According to PBEsol, ZnO (space group F-43m) (+0.8% biaxial strain in the (110) plane) has a volume of 11.9 Å3/atom. Experimentally, unstrained ZnO (P63mc) has a volume of 11.90 Å³/atom (293 K, diffraction).
According to MS-B86bl, orthorhombic CSi3 (space group Pmmn) has a volume of 15.0 Å3/atom.
According to PBEsol, orthorhombic Hg3BeSe2Te2 (space group Pmm2) has a volume of 28.1 Å3/atom.
According to optPBE-vdW, tetragonal Cs2TiBr5I (space group I4mm) has a volume of 36.9 Å3/atom.
According to r2SCAN, orthorhombic Zr-Au-Ga compound Zr2AuGa (space group Pmmm) has a volume of 19.1 Å3/atom.
According to r2SCAN, cubic Ti-Ni-Ag-Al compound TiNiAgAl (space group F-43m) (8 GPa) has a volume of 13.8 Å3/atom.
According to r2SCAN, triclinic In2Ga4AsN3Sb2 (space group P1) has a volume of 19.4 Å3/atom.
According to SevenNet-0 (machine-learned potential), tetragonal Ti-Au-Al compound TiAuAl2 (space group P4/mmm) has a volume of 16.2 Å3/atom.
According to HSE06, hexagonal hafnium zirconium ruthenium nitride (Hf2ZrRuN4) (space group P-6m2) has a volume of 11.3 Å3/atom.
According to SCAN+rVV10, tetragonal Hg2SeTe (space group I-42d) has a volume of 31.2 Å3/atom.
At the r²SCAN+D3(BJ)-ATM level, trigonal Y-Sc-Cu-Ga compound YScCu2Ga2 (space group P-3m1) shows a volume of 17.5 Å3/atom.
According to r2SCAN, trigonal MoSi4C5 (space group P3m1) has a volume of 10.9 Å3/atom.